* berndtite (SnS₂) [P3̄m1], -2% (0001) biaxial strain: r2SCAN+D3(BJ) electron effective mass 0.42 m_0
* aluminum antimonide AlSb: PW91 electron effective mass 0.31 m_0; vs lab value: electron mass = 0.3 m_e (mean value)
* AlBNP [P3m1], +1% strain along [112̄0], no Poisson relaxation: GGA-PBE electron effective mass 0.27 m_0
* Na3As-type Li₃P: PBE+D3 electron effective mass 0.30 m_0
* rock-salt PbSe, +2.25% (001) biaxial strain: r²SCAN electron effective mass 0.16 m_0; vs lab value: unstrained PbSe (Fm-3m): electron mass = 0.07 m_e (300 K)
* magnesium oxide MgO, +0.8% axial strain in the [001] direction: GGA-PBE electron effective mass 0.35 m_0
* Al₃P₂Sb [I4̄m2], +0.8% (001) biaxial strain: RPBE electron effective mass 0.36 m_0
* lithium magnesium arsenide LiMgAs [F4̄3m], 10 GPa: MS2 electron effective mass 0.29 m_0
* CaCN₂ [R3̄m], +0.8% (0001) biaxial strain: GGA-PBEsol electron effective mass 0.61 m_0
* antifluorite K₂S: LDA electron effective mass 0.34 m_0
* Ga2AlP2As [I-4m2]: GGA-PBEsol (remark: doubtful) electron effective mass 0.14 m_0
* indium aluminum nitride InAlN₂ [P3m1]: LDA electron effective mass 0.16 m_0
* zinc-blende CdSe, +0.8% (111) biaxial strain: LDA electron effective mass 0.05 m_0; vs lab value: CdSe (F-43m): electron mass = 0.119 m_e (film, doped, 10.5 nm, 4.2 K, cyclotron resonance)
* magnesium zinc telluride MgZn₂Te₃ [P3m1]: LDA electron effective mass 0.10 m_0
* Al₆P₅N [P31m]: GGA-PBE (remark: doubtful) electron effective mass 0.39 m_0
* indium scandium aluminum nitride InScAl₂N₄ [R3̄m]: GGA-PBEsol electron effective mass 0.48 m_0
* hafnium platinum silicide HfPtSi [F4̄3m]: GGA-PBEsol electron effective mass 1.05 m_0
* TiNiSi [F-43m], +2.4% uniaxial strain along [001], other dimensions held: LDA (remark: doubtful) electron effective mass 0.91 m_0
* AlBPSb [P3m1], at 3 GPa: r²SCAN electron effective mass 0.27 m_0
* ZnGeN₂ [R3̄m]: RPBE electron effective mass 0.42 m_0
* TiSiC₂ [P3m1]: GGA-PBEsol (remark: doubtful) electron effective mass 0.25 m_0
* barium magnesium antimonide BaMg₂Sb₂ [P3̄m1], same cell size and shape as BaMg₂Bi₂: LDA electron effective mass 0.31 m_0
* CuAu-ordered GaAlN2 [P-4m2]: BLYP electron effective mass 0.26 m_0
* Si2N2O [Cmc21], at 4 GPa: LDA electron effective mass 0.49 m_0